DFT results

Q: What does r2SCAN+rVV10 give for FrTlI2 (R-3m)?
A: The formation energy relative to the convex hull is 53 meV/atom, the density ρ is 5.65 g/cc and the formation energy per atom including spin-orbit coupling is -1.132 eV atom⁻¹.

Q: What does r2SCAN+rVV10 give for C8H19NO8 (P-1, #2)?
A: The mean atoms-in-molecules (AIM) basin volume for C is 6.9 Å³, the mean atoms-in-molecules (AIM) basin volume for H is 4.0 Å³, the mean atoms-in-molecules (AIM) basin volume for O is 16.4 Å³ and the mean atoms-in-molecules (AIM) basin volume for N is 10.4 Å³.

Task: estimate the r2SCAN+rVV10 result for C8H24AuIP2 (Cmcm, #63).
Answer: atomic volume 11.4 Å³ per atom

Q: What does DFT (r2SCAN) give for Ge1 O3 Sr1 (P2_1/c, #14)?
A: The shear modulus μ is 32.4 GPa, the tensile modulus is 83.6 GPa, the ν is 0.29, the density ρ is 4.67 g/cc, the B is 61.1 GPa and the universal anisotropy index A^U is 2.3.
In experiments on Ge1 O3 Sr1 (Pm-3m), the bulk modulus is 194 GPa (powder X-ray diffraction in a diamond anvil cell). In experiments on Ge1 O3 Sr1 (triclinic, P-1), the density is 4.47 g/cm³ (direct density measurement).

Q: What does r2SCAN+U give for Au2 Fe1 O6 Sc1 (C2/c, #15)?
A: The C46 is 30.1 GPa.

Q: What does r2SCAN+U+rVV10 give for Ag2MnAuCl6 (P1)?
A: The Au–Cl nearest-neighbor distance is 2.30 Å, the Mn–Cl nearest-neighbor distance is 2.41 Å and the Ag–Cl nearest-neighbor distance is 2.48 Å.

Q: What does DFT (r2SCAN) give for Cu1 Ir1 Ti6 (I4/mmm, #139)?
A: The formation enthalpy is -0.31 eV atom⁻¹.

Task: estimate the r2SCAN+U shifted to the HSE06 gap result for F6 Hg1 Ni1 Zn1 (P-31c, #163).
Answer: n(0) 1.62, ε_inf 2.61, 589 nm refractive index 1.64, long-wavelength birefringence 0.009, birefringence at 589 nm 0.009 and Abbe no. 38

Task: estimate the r2SCAN+U result for O10 Sc1 U3 (P-1, #2).
Answer: bulk elastic modulus 128 GPa

Q: What does DFT (r2SCAN) give for CaMg6Si2 (P4/mmm)?
A: The density of electronic states at ε_F is 0.37 per eV per atom.

Task: estimate the DFT (r2SCAN) result for Al1 Cr4 Nb1 (F-43m, #216).
Answer: density of electronic states at ε_F 0.42 per eV per atom

Task: estimate the DFT (r2SCAN) result for Mg2 Pd3 Zn2 (Cmmm, #65).
Answer: mean atoms-in-molecules (AIM) basin volume for Mg 5.5 Å³, mean atoms-in-molecules (AIM) basin volume for Pd 22.8 Å³ and mean atoms-in-molecules (AIM) basin volume for Zn 14.6 Å³

Q: What does DFT (r2SCAN) give for Fe1 Ir1 Nb1 Pt1 (I-4m2, #119)?
A: The C11 is 333 GPa, the C12 is 220 GPa, the C13 is 188 GPa, the C33 is 423 GPa, the C44 is 142 GPa and the C66 is 190 GPa.

Q: What does r2SCAN+rVV10 give for Na2AmCl6 (P42/mnm)?
A: The valence-band separation E_v1 − E_v2 within the VBM spin channel is 0.00 eV.

Q: What does r2SCAN+rVV10 give for Ge1 La4 Sb1 Se2 (P2/m, #10)?
A: The optical absorption per unit volume of a small spherical particle in water between 400 and 700 nm is 13 μm²/μm³ and the optical absorption per unit volume of a small spherical particle in water between 700 and 1350 nm is 6.7 μm²/μm³.

Task: estimate the DFT (r2SCAN) result for Ag1 In3 La3 Pd2 (P-62m, #189).
Answer: density of electronic states at ε_F 0.58 per eV per atom

Q: What does DFT (r2SCAN) give for Ir2 Rh1 Zn3 Zr3 (P-62m, #189)?
A: The EFG V_zz (Zr) is -5.40 ×10²¹ V/m², the quadrupole asymmetry parameter for zirconium is 0.82, the Zr quadrupolar coupling magnitude is 23.0 MHz, the highest Zr NQR frequency is 6.26 MHz, the EFG V_zz (Rh) is 4.75 ×10²¹ V/m² and the quadrupole asymmetry parameter for rhodium is 0.00.

Task: estimate the DFT (r2SCAN) result for Nb4 Ru5 Zn1 (P4/mmm, #123).
Answer: perceptual lightness L* 80, CIELAB red-green coordinate a* 1, color parameter b* -3 and chroma C* 3

Task: estimate the r2SCAN+U result for F6 Fe1 Ti1 (P-1, #2).
Answer: C11 38.2 GPa, C12 -13.3 GPa, C13 14.6 GPa, C22 38.8 GPa, C23 19.4 GPa and C33 63.1 GPa

Q: What does DFT (r2SCAN) give for Na1 O3 Os1 (R3, #146)?
A: The calculated E_g^dir is 2.07 eV and the bandgap calculated with spin–orbit coupling (SOC) is 1.88 eV.
When Na1 O3 Os1 (Pnma) is measured, the band gap is 0.1 eV (extrapolated to 0 K, by optical conductivity).

Q: What does r2SCAN+rVV10 shifted to the HSE06 gap give for Rb3CeTb2S6 (C2/m) (remark: 4f levels left out)?
A: The direct-transition absorption onset at α = 1 × 10⁴ cm⁻¹ is 3.16 eV, the calculated optical absorption onset relative to E_g is 0.24 eV, the direct-transition absorption onset at α = 10 × 10⁴ cm⁻¹ is 5.40 eV, the direct optical absorption coefficient α at λ = 589 nm is 0.00 per μm and the η_max of an ideal 0.5 μm thick solar cell (direct transitions only) is 2.7 %.

Q: What does DFT (r2SCAN) give for Mn2 Pd6 Sn1 (P-1, #2)?
A: The Mn–Pd nearest-neighbor distance is 2.68 Å and the Pd–Sn nearest-neighbor distance is 2.72 Å.

Task: estimate the DFT (r2SCAN) result for In7 Mg3 (C2/m, #12) (remark: metallic, and in good metals electrons carry most of the heat).
Answer: bulk/shear modulus ratio 4.35, longitudinal wave velocity 3.13 km s⁻¹, shear sound velocity 1.31 km s⁻¹, average elastic wave velocity v_m 1.48 km s⁻¹, θ_Debye 153 K and κ_L,min 0.38 W/(m K)

Task: estimate the hybrid DFT (HSE06) result for As1 Mn1 Na1 (P4/nmm, #129).
Answer: calculated E_g^dir 1.83 eV